First-principles data

| compound | space group | case | measured | theory | result |
|---|---|---|---|---|---|
| cryolite-type sodium yttrium chloride | - | - | volume = 25.23 Å³/atom (293 K, diffraction) | r2SCAN+rVV10 | volume per atom 24 Å³ per atom |
| hexagonal Li3BO3 (lithium orthoborate) | #176 | - | - | DFT-HSE06 | calculated Eg 7.0 eV |
| tetragonal Al8Cu4NbH | #107 | spin-paired calculation | - | DFT-r2SCAN | ΔHf -0.1 eV/atom |
| hexagonal Mo2ZrBaS6 | #174 | - | - | DFT-r2SCAN | crystal density 4.37 g/cm³; energy above the lowest-energy combination of other phases 30 meV atom⁻¹; energy of cohesion 5.16 eV/atom |